ordered PbS0.125Te0.875 (Pmmm, orthorhombic) by PET-OMAD-S (machine-learned potential) → volume per atom 33 Å^3/atom
diamond-cubic Ge (Fd-3m) by r²SCAN → volume per atom 23 Å^3/atom; vs measured: volume 22.63 Å³/atom (298 K, diffraction)
ζ-Zn13Fe by r²SCAN → volume per atom 14 Å^3/atom; vs measured: volume 14.66 Å³/atom (293 K, diffraction)
FeRu (P4/mmm), -1% uniaxial strain along [100] by PBE+D2 (remark: doubtful) → volume per atom 12 Å^3/atom
AgAl (P-6m2), +2.4% uniaxial strain along [0001] by GGA-PBE → volume per atom 17 Å^3/atom; vs measured: unstrained AgAl (R-3m): volume 17.18 Å³/atom (diffraction)
NbSi4C5 (R3m) by GGA-PBEsol → volume per atom 11 Å^3/atom
YLiS2O8 (Amm2), at 5 GPa by PET-OMat-S+D3(BJ) (machine-learned potential) → volume per atom 11 Å^3/atom
Ga2InN3 (P3m1, trigonal) by GFN1-xTB (tight binding) → volume per atom 14 Å^3/atom